Q: What does HSE06 give for stannite SnFeCu2Te4?
A: The theoretical band gap is 0.54 eV.

Q: What does r²SCAN give for CuBeGaSe3 in I-42d (temperature: 300)?
A: The lattice thermal conductivity along the most conductive direction at 300 K (BTE, r2SCAN) is 9.70 W/(m K), the isotope-pure κph at T = 300 K, averaged over directions (BTE, r2SCAN) is 9.05 W/(m K), the four-phonon contribution to the total scattering rate of heat-carrying phonons at 300 K (BTE, r2SCAN) is 9.3 %, the cutoff MFP giving half of the total lattice thermal conductivity at 300 K by the BTE with the r2SCAN meta-GGA is 216.6 nm, the κph,a (300 K, r2SCAN BTE) is 9.70 W/(m K) and the b-axis lattice thermal conductivity at 300 K from the Boltzmann transport equation with r2SCAN is 9.70 W/(m K).

Task: estimate the r²SCAN result for VO in Pmmn.
Answer: atomic volume 9.7 Å³ per atom
As measured, VO (Fm-3m) has a volume of 8.74 Å³/atom (diffraction).

Q: What does r²SCAN give for Ta2Ba2O7 in Cmcm?
A: The shear modulus is 67 GPa and the Young modulus is 167 GPa.

Task: estimate the r²SCAN result for Ru4Mg4Y5 in I4/mmm.
Answer: formation energy from the elements -0.23 eV atom⁻¹

Task: estimate the r2SCAN, on the structure from r2SCAN, of the electrons alone, at long wavelengths result for SnSb4O12 in Pbcn.
Answer: n (r²SCAN) 1.836 and optical birefringence from the r2SCAN functional 0.093

Task: estimate the r²SCAN result for the (221) surface plane of Ga2Ag3Ca in Cmmm.
Answer: surface formation energy 0.89 J/m²

Q: What does r2SCAN+rVV10 give for the (110) surface plane of Ga4HgAs4Se in Imm2?
A: The surface formation energy is 0.89 J/m².

Q: What does r2SCAN+rVV10 give for CsLuZnTe3 in Cmcm?
A: The crystal density is 6.03 g cm⁻³, the decomposition energy (negative if stable) is -25 meV/atom and the crystal binding energy relative to isolated atoms is 3.68 eV atom⁻¹.

Q: What does HSE06 give for Ga2Si2O7 in P-1?
A: The electronic dielectric constant is 2.92, the minimum optical phonon frequency at q = 0 is 142 cm-1 and the highest zone-centre vibrational frequency including the LO shift is 1234 cm-1.

Task: estimate the r²SCAN result for Ti4LiN5 in C2/m.
Answer: net magnetization 0.00 μ_B/atom

Q: What does HSE06 give for TbSbO4 in P-1 (remark: 4f moments left out)?
A: The net magnetization is 0.00 μ_B/atom.

Task: estimate the HSE06 result for MgSb4Te7 in P-3m1.
Answer: theoretical band gap 0.57 eV

Task: estimate the Meep, on r2SCAN result for Sr2AlGe3 in Pnma.
Answer: 193 nm extinction ratio as a wire-grid polarizer 11.4 dB and wire-grid polarizer transmittance at 193 nm 26 %

Q: What does r²SCAN give for Cr2Ru in Fd-3m?
A: The shear modulus is 128 GPa and the Young modulus is 331 GPa.

Task: estimate the the Bethe-Salpeter equation for an X-ray absorption spectrum (on r2SCAN's bands) result for CuNd3SiS7 in P6_3 (remark: at one of S's 3 sites).
Answer: σ_abs at the first S K-edge XAS peak (BSE) 0.23 Mb